Calculated properties

α-Al$_{2}$O$_{3}$, O–H defect pair (O$_\text{i}$–H$_\text{i}$), charge state +1 by r2SCAN => q$_{Bader}$(O) for one atom 0.7 Å from the defect center -0.88 e, q$_{Bader}$(O) for one atom 1.7 Å from the defect center -1.59 e, q$_{Bader}$(O) for one atom 1.8 Å from the defect center -0.85 e, 3-atom average of the Al net atomic charge (Bader) at 2.2 Å from the defect center 2.51 e, q$_{Bader}$(O) for one atom 2.2 Å from the defect center -1.65 e, q$_{Bader}$(O) for one atom 2.3 Å from the defect center -1.67 e
bare Cu(111), ordered monolayer of the thiol C18H38S (R-SH → RS* + ½ H2, R = octadecyl), 5.21 molecules per nm², 2 per cell by rev-vdW-DF2 (remark: this kind of calculation missed its lab check; without the metal adatoms that real thiolates bind; such changes were mostly too negative) => overlayer-induced change in work function ΔW -1.46 eV
clean Mo(110) surface, reaction [C4H10N]* + MoCl5 → Cl* + [C4H10N]MoCl4 at a full inhibitor layer of butylamine (bound by BuNH2 → C4H10N* + ½ H2; 5.9 per nm²), 1.54 nm² slab cell, gas phase at 10 Pa by transition-state theory on optB88-vdW//r²SCAN+rVV10 (remark: not checked against measurements; each molecule is taken to wait as the bound ion; from a constrained structure, not a true saddle; the adsorbed precursor is ionized, so this holds only at about one per cell; the top may be a constrained point on the way into the layer; with estimated vibrations) => Arrhenius activation energy referenced to the adsorbed state at 400 °C 2.73 eV, log k (base 10, k in s⁻¹) for the surface reaction from the adsorbed state at 400 °C -8.1
gaseous SiF3(OtBu), name: (tert-butoxy)trifluorosilane by B2GP-PLYP-D3(BJ)//ωB97X-D3(BJ) (remark: not checked against measurements) => VIE 11.34 eV, adiabatic ionisation potential (AIP) 10.15 eV, adiabatic electron affinity (AEA) with the anion as a loose complex of fragments 0.19 eV, VDE (fragmented anion, loosely held together) 3.29 eV
bare monoclinic HfO2(-111), ligand transfer O* + MoF6 → O-MoF5* + F*, which hands F to a top Hf atom (originally bonded to 6 O), 1.31 nm² cell by r²SCAN+rVV10 => difference in zero-point energy between the transition state and the adsorbed state (TS minus adsorbed) -0.02 eV, zero-point vibrational energy correction to the TS energy, with separated reactants as the zero of energy 0.03 eV, zero-point vibrational energy correction to the adsorption energy before reaction 0.06 eV, ZPVE correction to ΔE$_{rxn}$ (product relative to separated reactants) 0.04 eV
zinc-blende GaP [F-43m], As on Ga's site, with the pure elements as reservoirs by rev-vdW-DF2 with HSE06 band edges (remark: not checked against measurements) => defect formation energy at mid-gap 2.45 eV, q minimizing the formation energy E$_{f}$(q) at E$_{F}$ = E$_{g}$/2 above the VBM 0.00 e
SiH$_{3}$(NiPr$_{2}$) adsorbed on an isolated graphene sheet, undissociated, 0.77 molecules/nm² by r²SCAN+rVV10 => Bader net charge on the adsorbed molecule or its fragments -0.01 e, work function change upon adsorption 0.37 eV
unimolecular decomposition InF(OH)$_{2}$⁻ → F⁻ + In(OH)$_{2}$ in vacuum by ωB97M-V//ωB97X-D3(BJ) (remark: not checked against measurements) => 0 K dissociation energy 2.90 eV
BH$_{3}$* on W(110) by detailed balance with unit sticking on RPBE//rev-vdW-DF2 (remark: the same calculation in rev-vdW-DF2 missed its lab check on binding energies) => log10 k$_{des}$ (s⁻¹) at 200 °C -10.9, log10 k$_{des}$ (s⁻¹) at 300 °C -6.1, log10 k$_{des}$ (s⁻¹) at 400 °C -2.7
InGaZnO$_{4}$ [P2/m, #10], P substitutional on O (PO), Ga and Zn ordered in rows, charge 0, spin 1/2, on the O site with 2 Ga and 2 Zn at a mean 2.03 Å, about Cs symmetry, nucleus: In with 6 O at 2.13 to 2.24 Å, 3.44 Å from the atom with the most spin by DD-PBE0 on HSE06 geometries (remark: this charge is never the stable one) => ¹¹⁵In nuclear quadrupole coupling constant 170 MHz, local spin population from Voronoi analysis 0.001 electrons
Al$_{0.75}$Sc$_{0.25}$N (wurtzite), Lu content 2.08% of cation sites, zero stress, one Al$_{35}$Sc$_{12}$LuN$_{48}$ special quasirandom structure (SQS), single-domain by r2SCAN (remark: not checked against measurements) => elastic tensor component C$_{11}$ 324 GPa, elastic tensor component C$_{12}$ 144 GPa, elastic tensor component C$_{13}$ 127 GPa, elastic tensor component C$_{33}$ 247 GPa, elastic tensor component C$_{44}$ 104 GPa
a-SiO$_{2}$ with an OH site density of 4.1 sites/nm², reaction Ru(tmm)(CO)3 → Ru(tmm)(CO)2* + CO (Ru(tmm)(CO)3 = tricarbonyl(trimethylenemethane)ruthenium) at a full inhibitor layer of butanoic acid (bound by nPrCOOH + OH* → C4H7O2* + H2O; 3.4 per nm²), less one molecule per cell,, 1.45 nm² periodic slab model by ωB97M-V//r²SCAN+rVV10 (remark: not checked against measurements; one patch of a glass that a learned potential made; the slab has a lower form) => reaction energy from the separated reactants to the adsorbed products 0.50 eV, reaction energy from the separated reactants to the separated products 0.64 eV
amorphous SiO$_{2}$ film with TiN(001) top and bottom electrodes and 1.7 × 10¹⁴ cm⁻² of extra oxygen, Si atom (bonded to 4 O at 1.60 to 1.68 Å; 3.3 Å into the amorphous SiO2 from the electrode's outer plane) in a stack by PBEsol ΔSCF on r²SCAN geometries (remark: atoms' shifts narrowly missed their lab check; one small model of the interface; the shift's zero is unsure by a few tenths of an eV; the frozen core made Si's shifts 12% too large in test molecules) => Si 2p peak shift toward higher binding energy from the average position in a-SiO$_{2}$ at 3 to 5.5 Å from the metal surface 0.35 eV, initial-state Si 2p core-level BE shift (zero at the mean line 3–5.5 Å from the metal in amorphous SiO$_{2}$) 0.37 eV, final-state term of ΔE$_{B}$(Si 2p) relative to the mean line 3–5.5 Å from the metal in a-SiO$_{2}$ -0.02 eV
fragmentation of adsorbed SiFN(CH$_{3}$)$_{2}$ into N(CH$_{3}$)$_{2}$ and SiF adspecies on Si-terminated CoSi$_{2}$(111) by rev-vdW-DF2 (remark: this method missed its lab check) => E$_{a}$ from the adsorbed reactant 0.47 eV
an O vacancy near the interface of amorphous SiO2 on amorphous InGaZnO4 (model 2), 5.4 Å into the amorphous SiO2 from interface 1, total charge 0, reaction: Si-Si + HCl → Si-Cl + H-Si by r2SCAN (remark: one path at one site in one model; may include a change elsewhere in the stack; only H's modes are counted; not checked against measurements) => ZPE correction to the forward barrier (H) -0.051 eV, change in forward barrier height due to zero-point energy, deuterated -0.036 eV, ZPE(transition state) − ZPE(final state) for hydrogen -0.101 eV, zero-point energy correction to the reverse barrier for deuterium -0.072 eV, zero-point energy contribution to ΔE of reaction, with hydrogen 0.050 eV, ZPE correction to ΔE$_{rxn}$ with D in place of H 0.035 eV
cleavage of the ScCl$_{3}$–PH$_{3}$ bond in gas-phase ScCl$_{3}$(PH$_{3}$) by PBE0-D3(BJ)//ωB97X-D3(BJ) (remark: not checked against measurements) => bond dissociation energy (BDE) at 0 K 0.94 eV
the gas-phase dissociation IrF3 → IrF2 + F by B2GP-PLYP-D3(BJ)//ωB97X-D3(BJ) (remark: not checked against measurements) => bond dissociation energy (BDE) at 0 K 3.04 eV
molybdenite (MoS$_{2}$) [P6$_{3}$/mmc, #194], Ti substitutional on Mo (TiMo) by r²SCAN+rVV10 with HSE06 band edges (remark: less sure for a partly filled d or f shell; this method missed its lab check) => (1−/2−) thermodynamic transition level above the valence band edge 0.88 eV, (1−/2−) thermodynamic transition level below the conduction band edge 0.60 eV
I atom transfer from adsorbed SiI$_{2}$ to the Si-terminated NbSi$_{2}$(10$\bar{1}$2) surface, leaving SiI* by harmonic transition-state theory on r²SCAN+rVV10//rev-vdW-DF2 (remark: the same calculation in rev-vdW-DF2 missed its lab check on barriers; the surface itself rearranges) => log10 k$_{f}$(200 °C) in s⁻¹ 9.7, log10 k$_{f}$(300 °C) in s⁻¹ 10.2, log10 k$_{f}$(400 °C) in s⁻¹ 10.6
orthorhombic black P by rev-vdW-DF2 (remark: on a k-mesh that can miss the band edges) => computed energy band gap 0.00 eV [experiment: band gap 0.33 eV (black phosphorus (orthorhombic), 4.4 K, scanning tunneling spectroscopy)]
the aqueous conversion of [CuF(H2O)5]⁺ (octahedral, doublet) to [CuF(H2O)4]⁺ (square pyramidal, doublet), balanced by liquid water by LC-ωPBE-D3(BJ)/SMD//B3LYP-D4 with no outer waters (remark: not checked against measurements) => standard Gibbs energy change at 25 °C -4.0 kJ/mol
second transition state for Ti–O bond cleavage by aqueous F⁻ in the TiO$_{2}$ cluster model Ti(OH)$_{3}$-OTi(OH)$_{3}$, 3 further explicit waters, etchant at 1 mol/L, a path on which the metal first binds the new group; at this point: Ti-O breaks by ωB97M-V/SMD//B3LYP-D4 => Ti-O Wiberg bond order (bond to the leaving group) 0.08, IAO partial charge of the central Ti 1.54 e, IAO charge on the leaving O -0.76 e
Co(0001) + 1.2 Cl nm⁻² (terrace), etch step *CoCl2 + *Cl → CoCl3(g) (the Co is an adatom, and takes Cl from the terrace), in-plane supercell area: 0.84 nm2 by r²SCAN+rVV10 (remark: the open-shell product is less sure) => ZPVE correction to the reaction energy to the isolated products -0.02 eV
Hf_Ga at the 180° (10$\bar{1}$0) domain wall in wurtzite GaN, IDB* zigzag inversion boundary, net charge +1 on the defect, defect density on the wall 1 per 99 Å², wall moving as a whole flat front by r²SCAN on r²SCAN+rVV10 geometries (remark: not checked against measurements) => total barrier to moving the same area of domain wall with no defect present 3.418 eV